## AgCoF5 in C2/c
PBE+U results
V/N: 14.8 Å^3/atom
measured: volume = 13.41 Å³/atom (293 K, diffraction)

## La₄N₂Te₃ in C2/m
r²SCANh results
V/N: 29.3 Å^3/atom

## ScCoSb in Pnma, spin-unpolarized
DFT (r2SCAN) results
V/N: 17.7 Å^3/atom

## Pb₂PoBr₂ in R3̄m
rev-vdW-DF2 results
V/N: 36.1 Å^3/atom

## K₂AgTaS₄ in Fddd
HSEsol results
V/N: 27.4 Å^3/atom
measured: volume = 27.69 Å³/atom (diffraction)

## BaGa₂O₄ in Cccm
DFT (r2SCAN) results
V/N: 16.0 Å^3/atom

## HfGa₄ in I4/mmm
DFT-PBE results
V/N: 17.9 Å^3/atom

## MgHgTe2 in Pmc21
r²SCAN+rVV10 results
V/N: 34.1 Å^3/atom

## MnCrVO₄ in Imma
DFT (r2SCAN) results
V/N: 10.8 Å^3/atom

## TiTaCS2 in P3m1
r²SCAN+rVV10 results
V/N: 15.3 Å^3/atom

## MnU₂N₂ in I4/mmm
r²SCAN+rVV10 results
V/N: 18.4 Å^3/atom

## LiMgCr2O7 in P1
r²SCAN+U results
V/N: 12.0 Å^3/atom

## Ti₂Pb₂C in P6₃/mmc
DFT-PBE results
V/N: 19.6 Å^3/atom

## LiAlSe2 in P212121
DFT (r2SCAN) results
V/N: 23.9 Å^3/atom

## Na₂AuAs in P3₁21
DFT (r2SCAN) results
V/N: 24.4 Å^3/atom

## UMoO4 in P2/c
r²SCAN+rVV10 results
V/N: 12.9 Å^3/atom

## Li₂GdGaSe₄ in I4̄2m
r²SCAN+rVV10 results
V/N: 21.6 Å^3/atom

## AgTi2VSe6 in P-31m
r²SCAN+rVV10 results
V/N: 21.6 Å^3/atom

## Co₂Ni₂Zn in I4/mmm
DFT (r2SCAN) results
V/N: 11.1 Å^3/atom

## Li₄MnCrN₄ in Pmmn
DFT (r2SCAN) results
V/N: 10.0 Å^3/atom

## ZrTiO₄ in Cmcm, spin-unpolarized
r²SCAN+U results
V/N: 13.8 Å^3/atom

## Ti2Be3Ga in R-3m, no spin
DFT (r2SCAN) results
V/N: 12.0 Å^3/atom

## AgMnF4 in P-1
DFT-PBE results
V/N: 15.7 Å^3/atom

## Ta3Ir15B2 in Cm
DFT-PBE results
V/N: 14.2 Å^3/atom